Simulation summary

Formula  Space group  Functional  Remark  Formation energy from the elements [eV atom⁻¹]  observed
ordered GaSe0.5S0.5  C2/m  MS2  doubtful: it includes the strain energy of another functional's geometry  -0.63  -
aluminium selenide  I41md  r²SCAN  -  -1.00  Al2Se3 (phase not stated): formation enthalpy = -129 kcal/mol (298 K)
Ag3Au4  I4/mmm  vdW-DF3-opt2  doubtful: it includes the strain energy of another functional's geometry  -0.04  -
β-disodium disulfide  -  PET-OMat-S (machine-learned potential)  -  -0.85  formation enthalpy = -398 kJ/mol for Na2S2 (powder, 298.15 K, experimental value quoted from the National Bureau of Standards tables)
Ag5CdHf6  Cmm2  r²SCAN  -  -0.10  -
PPtY  P-6m2  HSE  -  -1.58  -
O6ScTaZr  P42nm  r²SCAN  -  -3.54  -
AuC4Cs3N4  R3c  HSE  -  -0.18  -
C3Hf3Ti2W  P3m1  HSE  -  -0.59  -
AgInIrMg  F-43m  MS-B86bl  -  -0.18  -
MoN6Nb5  P-6m2  r2SCAN+SOC  -  -1.12  -
SrCa2LiN  P4/mmm  r²SCAN  -  -0.42  -